DFT results

crystal & symmetry & case & method & remark & result & measured \\
\hline
Mg2Zn4S3Te3 & P3m1 & - & PBE0@PBE & - & calculated lowest direct band-gap energy E_dir 2.227 eV & - \\
Ga2AlP2Sb & Imm2 & - & LDA & - & me* 0.17 m_0 & - \\
Si2CO6 & C2 & under biaxial strain of -1.5% in the (001) plane & GLLB-SC & - & me* 0.55 m_0 & - \\
Ba2OCl2 & Cmmm & - & r2SCAN & - & cell volume per atom 28 Å3/atom & - \\
TiTa2V5C4 & P3m1 & - & SevenNet-l3i5 (machine-learned potential) & without LO-TO splitting & highest optical phonon frequency at Γ 620 cm^-1 & - \\
MgGeO2 & P3m1 & - & PET-OMat-S (machine-learned potential) & - & cell volume per atom 16 Å3/atom & - \\
graphite (C) & P6_3/mmc & - & rev-vdW-DF2 & without LO-TO splitting & highest optical phonon frequency at Γ 1566 cm^-1 & highest zone-centre phonon = 1588 cm⁻¹ (graphite, E2u intralayer mode, IR active, infrared reflectance) \\
V2S3Se & P-6m2 & P-6m2 configuration, 15% heteroatomic pairs & PBE+D3(BJ) & - & total magnetic moment per atom 0.3 Bohr magnetons per atom & - \\
PbSi3C2Ge2 & P3m1 & - & rev-vdW-DF2 & - & DOS within ~0.2 eV of EF 0.178 states/eV per atom & - \\
zincblende AlSb & - & - & PBE+D3 & - & calculated lowest direct band-gap energy E_dir 1.464 eV & smallest direct gap = 2.22 eV (300 K, optical) \\
zincblende GaP & - & - & PBEsol & - & static dielectric constant ε0 13 & static permittivity = 11.1 (zincblende, 300 K) \\
KMgSb & P4/nmm & - & PW91 & - & bulk modulus K 23 GPa & - \\
Ba2S3 & I4_1md & - & PBE & - & C33 72.90 GPa; C44 7.14 GPa; VRH Poisson's ratio 0.331; polycrystalline longitudinal elastic wave velocity vl 3.471 km/s; aggregate shear-wave velocity VS 1.746 km/s; Debye temperature from elastic wave velocities 187.6 K & - \\
In2BAl3N6 & Cm & - & PBEsol & - & ρ 5.028 g/cm3; ⟨dNN⟩ 1.829 angstrom; unit-cell parameter a 11.72 angstrom; unit-cell parameter b 3.162 angstrom; lattice parameter c 7.460 angstrom; β (conventional cell) 104.3 degrees & - \\
CoNiGeSi & Pmn2_1 & - & revPBE & - & DOS within ~0.2 eV of EF 0.412 states/eV per atom & - \\
FeB-type TiSi & Pnma & +1% uniaxial strain along [001] & PBEsol & - & DOS within ~0.2 eV of EF 0.309 states/eV per atom; energy relative to the unstrained structure 1.264 meV per atom; uniaxial stress σ (positive in tension) 2.843 GPa & - \\
GeSi5N8 & Pm & - & vdW-DF-cx & - & calculated lowest direct band-gap energy E_dir 4.253 eV & - \\
Ir2Al9 & P21/c & -2.4% uniaxial strain along [001] & LDA & - & DOS within ~0.4 eV of EF 0.218 states/eV per atom & - \\
B2 RbCl & - & under biaxial strain of +2.4% in the (110) plane & PBEsol & - & lowest ω_opt(Γ) (< 0 if imaginary) 77.68 cm^-1; relative permittivity εr (electronic contribution, averaged over directions) 2.708; n∞ (orientational average) 1.646 & unstrained RbCl (Fm-3m): electronic permittivity = 2.19, refractive index = 1.48 (wavelength 1-8 um) \\
PbSiCTe & R3m & - & r2SCAN+rVV10 & - & cell volume per atom 27 Å3/atom & - \\
rocksalt NiO & - & - & rVV10 & not the ground state & cell volume per atom 10 Å3/atom & volume = 9.08 Å³/atom (diffraction) \\
SiGe & Ama2 & - & SCAN & - & calculated Eg 0.7 eV & Si0.5Ge0.5 (alloy, amorphous): optical gap = 1.45 eV (film, hydrogenated a-Si,Ge:H, about 50 at.% Ge, glow discharge, Tauc plot) \\
TaNbP2 & P3m1 & - & PET-MAD-S 1.6 (machine-learned potential) & - & cell volume per atom 19 Å3/atom & - \\
ReVS4 & P-3m1 & - & PBE+D3(BJ) & - & cell volume per atom 16 Å3/atom & - \\